Comparing methods with experiment: volume

triclinic K2Mo4O13. Calculations give 14.43 Å³/atom with r²SCAN+rVV10 and 14.97 Å³/atom with r2SCAN. In the lab it is 14.75 Å³/atom (diffraction).

EuAuSn (Imm2). Calculations give 25.28 Å³/atom with r2SCAN. Measurements give 25.10 Å³/atom (diffraction).

Na3InAs2 (P21/c). Calculations give 23.75 Å³/atom with r2SCAN. In the lab it is 23.91 Å³/atom (diffraction).

UCoAl4 (P-62m). Calculations give 16.45 Å³/atom with MACE-MPA-0 (machine-learned potential), 15.97 Å³/atom with PBEsol and 16.46 Å³/atom with r2SCAN. Experiment gives 16.61 Å³/atom (293 K, diffraction).